Simulation summary

| Compound | Space group | Case | Method | Remark | Result | experimental value |
|---|---|---|---|---|---|---|
| Ga3Al5PAs7 | R3m | - | MVS | - | calculated band gap 2.00 eV | - |
| ZrMnPt2 | Pmmm | +0.5% biaxial strain in the (001) plane | PBEsol | not the ground state | density of states within about 0.4 eV of the Fermi level 0.852 states/eV per atom; largest spin moment on one atom 2.743 μB; energy relative to the unstrained cell 0.589 meV/atom; mean in-plane stress, positive in tension 1.192 GPa | - |
| Al₄B₃P₇ | Imm2, No. 44 | - | PET-MAD-S 1.6 (machine-learned potential) | - | energy of formation -0.40 eV/atom | - |
| SrCa₂In₂As₄ | P1̄, No. 2 | P1̄ configuration | r2SCAN | doubtful: it includes the strain energy of another functional's geometry | energy relative to the C2/m order -1.723 meV/atom | - |
| A-type La₂O₃ | - | sheared by +4.5% between the [11̄00] and [0001] axes | r2SCAN | doubtful | hole mass (harmonic mean over directions) 1.610 m_e | - |
| K₃NbO₈ | I4̄2m, No. 121 | - | PBEsol+DMFT | - | calculated band gap 4.30 eV | - |
| Ru₂Ni₆Si₃Ge | Pm, No. 6 | +1% (100) biaxial strain | PBEsol | - | volume 11.6 Å³/atom | - |
| U₂N₂Te | I4/mmm, No. 139 | sheared by +3.6% between the [100] and [001] axes | PBEsol+SOC | - | net moment 0.67 μB/atom | - |
| LiBa₄Bi₃O₁₂ | Im3̄m, No. 229 | uniaxial [111] strain of +1% | HSE06 | - | calculated smallest direct gap 2.041 eV; energy relative to the unstrained cell 0.662 meV/atom; uniaxial stress, positive in tension 1.488 GPa | - |
| CdI2-type HfTe₂ | - | -3.6% (0001) biaxial strain | r2SCAN+D3(BJ) | - | volume 29.0 Å³/atom | - |
| Ba₂PbS₃ | P3̄m1, No. 164 | - | PBEsol+D3(BJ) | - | energy of formation -1.92 eV/atom | - |
| RbKCdO₂ | I4mm, No. 107 | +3% (001) biaxial strain | HSE06 | - | volume 24.7 Å³/atom | - |
| V₂CrMo₃Mn₆ | I4mm, No. 107 | pressurized to 1.5 GPa | PBEsol | - | density of states within about 0.4 eV of the Fermi level 1.079 states/eV per atom | - |
| Ag2Cr3TaS8 | R-3m | spins 120° order | HSE06 | - | net moment 0.00 μB/atom | - |
| Ca₄SbSe₂Cl | I4/mmm, No. 139 | - | r2SCAN | - | bulk modulus 43 GPa | - |
| Ta₇Mo | R3̄m, No. 166 | - | EAM (force field) | - | volume 17.7 Å³/atom | - |
| Cd4ZnS5 | R3m | +2.4% biaxial strain in the (0001) plane, other dimensions held | r2SCAN | - | hole mass (harmonic mean over directions) 0.373 m_e; energy relative to the unstrained cell 10.71 meV/atom; mean in-plane stress, positive in tension 3.058 GPa | - |
| YAl₂GaN₄ | Cmmm, No. 65 | with the lattice vectors of ScAl₂GaN₄ | LDA (VWN) | - | calculated band gap 1.88 eV | - |
| Hg₃Be₂S₅ | R3m, No. 160 | uniaxial ε_[0001] = -3%, ε⊥ = 0 | HSE06 | - | calculated band gap 1.25 eV | - |
| PuAl₂ | Cmmm, No. 65 | - | MS1 | - | calculated band gap 0.00 eV | PuAl2 (MgCu2 type, Fd-3m): band gap 0 eV (metallic, no gap) |
| MoTaS₄ | P6̄m2, No. 187 | uniaxial [0001] strain of -1.5% | LDA (VWN) | - | density of states within about 0.2 eV of the Fermi level 0.410 states/eV per atom | - |
| SrRuN3 | Cmcm | - | r2SCAN | doubtful | energy of formation -0.34 eV/atom | - |
| Cs₂HfClBr₅ | I4mm, No. 107 | with the lattice vectors of Cs₂TiClBr₅ | r2SCAN | - | calculated band gap 3.61 eV | - |
| Mo₅Ni₆Al | Immm, No. 71 | - | MACE-MPA-0 (machine-learned potential) | - | energy of formation -0.05 eV/atom | - |
| Cr₂TaMoC₄ | P2/m, No. 10 | - | vdW-DF2 | - | density of states within about 0.2 eV of the Fermi level 0.558 states/eV per atom; spin polarisation near the Fermi level 27.89 %; largest spin moment on one atom 1.971 μB | - |
| ZnLuAlSe₄ | I4̄, No. 82 | - | HSE06 | - | onset of strong absorption (10 per μm) 4.162 eV; reflectance at 589 nm 19.03 %; refractive index at 589 nm 2.547; extinction coefficient at 589 nm 0.000; refractive index at 193 nm 2.462; extinction coefficient at 193 nm 2.044 | - |
| Mn₂FeRh₂CoAl₂ | P4̄m2, No. 115 | - | r2SCAN | doubtful | energy of formation -0.50 eV/atom | - |
| Ba3Si2Ge2 | Immm | - | r2SCAN | - | volume 29.4 Å³/atom | - |
| NpCuNO | P4/nmm, No. 129 | - | MACE-MPA-0 (machine-learned potential) | - | elastic constant C11 267.3 GPa; elastic constant C12 81.33 GPa; elastic constant C13 119.6 GPa; elastic constant C33 299.0 GPa; elastic constant C44 -175.5 GPa | - |
| InBr | Fm3̄m, No. 225 | - | r2SCAN+SOC | - | volume 36.3 Å³/atom | InBr (Cmcm): volume 32.67 Å³/atom (diffraction) |
| PuRu | Pm3̄m, No. 221 | - | PBEsol | doubtful | net moment 2.15 μB/atom | - |
| Mg₃HgAu₂ | P4/mmm, No. 123 | - | r2SCAN | - | density of states within about 0.2 eV of the Fermi level 0.264 states/eV per atom | - |